Crystal  Symmetry  Case  Functional  Remark  Result  experiment
CmPd2  Fd-3m  -  optB86b-vdW  not the ground state  density of states within about 0.2 eV of the Fermi energy 0.407 states/eV per atom; near-EF spin polarization 6.01 %; largest single-site spin moment (m_max) 6.709 μ_B  -
NaBC  P-6m2  -  DFT-PBEsol  -  atomic volume 9.5 Å³/atom  -
tetragonal HfO2  -  sheared by +3.6% between the [001] and [110] axes  HSE06+BSE  -  binding energy of the first direct exciton 0.408 eV; n_BSE(589 nm) 2.247  unstrained HfO2 (phase not stated): refractive index = 1.95 (infrared)
Al5P2AsSb2  I-4m2, no. 119  -  GAM  -  elastic modulus C33 98.45 GPa; elastic modulus C44 48.43 GPa; polycrystalline Poisson's ratio ν (Hill average) 0.233; empirical Vickers hardness estimate 6.006 GPa; polycrystalline longitudinal sound velocity 5.767 km s⁻¹; transverse elastic wave velocity in the polycrystal 3.403 km s⁻¹  -
NaAgGa2S4  I-42m, no. 121  -  DFT-r2SCAN  doubtful  mh* (harmonic average over directions) 1.093 mₑ  -
1T-PtS2  -  sheared by +3.38% between the [1-100] and [0001] axes  GFN1-xTB (tight binding)  doubtful: it relaxed to a cell whose proportions differ from the given one's by over 8%; without LO-TO splitting  highest optical phonon frequency at Γ 304 cm^-1  PtS2 (P-3m1): highest zone-centre phonon = 343 cm⁻¹ (film, Raman)
Pb2TiNbO6  P4/mmm, no. 123  +1% (001) biaxial strain  DFT-PBEsol  -  lowest optical phonon frequency at Γ (imaginary shown as negative) -39.76 cm^-1  -
RbNaLiSb  R3m, no. 160  -  DFT-PBEsol  -  lowest optical phonon frequency at Γ (imaginary shown as negative) 55.61 cm^-1; lattice thermal conductivity (κxx + κyy + κzz)/3 at 300 K 1.180 W/(m K); κ_lat ⊥ c at 300 K 1.465 W/(m K); c-axis κ_lat at 300 K 0.610 W/(m K); average κL at 300 K (isotopically pure) 1.193 W/(m K)  -